First-principles data

Crystal & Symmetry & Case & lab value & Method & Remark & Result \\
\hline
Mg6Se5Te & P3m1 & - & - & DFT (r2SCAN) & - & static k value 6.9 \\
Sn5Ge5Si2 & Cm & - & - & DFT-PBE & - & electronic DOS in a window of about ±0.4 eV centered on the Fermi energy 0.109 states/eV per atom \\
W4Se5Te3 & P3m1 & - & - & DFT (r2SCAN) & doubtful: it includes the strain energy of another functional's geometry & formation energy from the elements -0.36 eV per atom \\
NiHfO3 & R-3 & - & - & SevenNet-l3i5 (machine-learned potential) & - & V/N 11.5 Å³ per atom \\
In4TeSeS2 & - & two-dimensional (2D) nanosheet & - & DFT-PBE & - & electron effective mass 0.21 m₀ \\
Li2LaCd & Fm-3m & - & - & RPBE+D3 & - & lowest optical-branch frequency at the BZ center (negative for an imaginary mode) 76.36 cm-1 \\
CuO & Cmce & -2.4% biaxial strain in the (001) plane & unstrained CuO (C2/c): volume 10.11 Å³/atom (diffraction) & r2SCAN+rVV10 & - & V/N 9.7 Å³ per atom \\
SnPbSeTe & - & two-dimensional (2D) nanosheet & - & WC & doubtful & electron affinity (EA) 3.36 eV \\